Computed values

ordered Sn0.6Si0.4 (Imm2, #44), ε_[010] = +0.5%, uniaxial by r²SCAN → electronic density of states near the Fermi level (within about 0.2 eV) 0.037 states/eV per atom, energy relative to the unstrained structure 0.213 meV per atom, uniaxial stress (+ tensile, − compressive) 0.481 GPa
CaAuGaAl2 (I4mm, #107) by PET-OMat-S (machine-learned potential) → frequency of the lowest Γ-point optical mode (negative values denote imaginary frequencies) 89.56 cm-1
Pd4InGaAl4 (C2/m, #12) by PBEsol → longitudinal acoustic velocity (polycrystalline average) 5.425 km s⁻¹, aggregate shear-wave velocity VS 2.850 km s⁻¹, Debye temperature from elastic constants 372.4 K
CaMg2Sb2 (P-3m1, #164), ε_[11-20] = +0.5%, uniaxial by r²SCAN → avg. transverse strain εT -0.125 %
Zn4SeS2Te (I-4), -1% biaxial strain in the (100) plane by HISS → theoretical smallest direct gap 2.995 eV
In3Ga2Al2P7 (I-4m2, #119) by DD-PBE0+SOC → theoretical electronic band gap 1.91 eV
In3Ge (I4/mmm, #139) by PBEsol → orientationally averaged unscreened plasma frequency 9.727 eV, basal-plane Drude plasma energy ħω_p 9.426 eV, unscreened plasma frequency along c 10.30 eV, direction-averaged ρλ 6.982 10⁻¹⁶ Ω m², bulk resistivity × MFP, basal plane 7.300 10⁻¹⁶ Ω m², ρλ along the c-axis 6.422 10⁻¹⁶ Ω m²
Sc2SSe2 (Immm, #71) by PBEsol on HSE06 bands + SOC → 300 K electron mobility averaged over x, y and z 89.81 cm2/V·s, average in-plane electron mobility at 300 K (strain plane) 88.46 cm2/V·s, μe at 300 K (⊥ strained plane) 92.51 cm2/V·s, hole mobility μh at 300 K (averaged over directions) 145.5 cm2/V·s, ⟨μh⟩ in the strained plane (300 K) 174.6 cm2/V·s, hole mobility μ⊥ at 300 K (perpendicular to the strain plane) 87.16 cm2/V·s
Ba2Sr2Bi2O (I4/mmm) by PBEsol+D3 → cell volume per atom 33.4 Å3/atom
Li2CdSnS4 (I-42m, #121), biaxially strained by +1.5% in the (001) plane by r²SCAN+D3(BJ) → mean electronic dielectric constant ε∞ 4.730, polarization-averaged long-wavelength refractive index 2.175, extraordinary minus ordinary refractive index -0.101
Zn4SSeTe2 (R3m) by PBEsol → electron effective mass m* 0.10 mₑ
MgCdGe2P3As (P1, #1) by HSE06 → theoretical electronic band gap 1.90 eV
Sn3Si5 (R3m), at 8 GPa by HSE06 → cell volume per atom 23.0 Å3/atom
TiMoGe (Pmmn, #59) by PET-OMAD-S (machine-learned potential) → cell volume per atom 15.6 Å3/atom
WNi (Cmcm) by HSE06 → cell volume per atom 12.9 Å3/atom
ZnNiSb2 (P-3m1, #164) by HSE06 → theoretical electronic band gap 0.00 eV
ordered Ti0.2Zr0.8 (R-3m, #166) by TM → cell volume per atom 21.5 Å3/atom
TaIr (P4/mmm, #123) by r²SCAN → cell volume per atom 15.8 Å3/atom [measured: TaIr (Pmma): volume 15.47 Å³/atom (diffraction)]
SrThCl6 (R-3, #148) by HSE06 → theoretical electronic band gap 6.57 eV
KBaP (F-43m, #216) by r²SCAN → unit-cell edge length a 7.639 Å, ρ 3.090 g/cc, mean nearest-neighbour distance 3.308 Å, P–neighbour distance averaged over the 8 closest atoms 3.308 Å
LiTlS (P3m1) by N12 → ΔEf -0.63 eV/atom
MoPtAl2 (P4/mmm, #123), biaxially strained by -3% in the (001) plane by HSE06 → frequency of the lowest Γ-point optical mode (negative values denote imaginary frequencies) 87.23 cm-1
ordered Sn0.5Ge0.5 (C2/m, #12), pressure: 2 GPa by HSEsol (remark: doubtful) → theoretical electronic band gap 0.32 eV
Bi2MoO6 (I-42m, #121) by HSE06 → theoretical electronic band gap 3.95 eV [measured: Bi2MoO6 (Pca21): band gap 2.8 eV]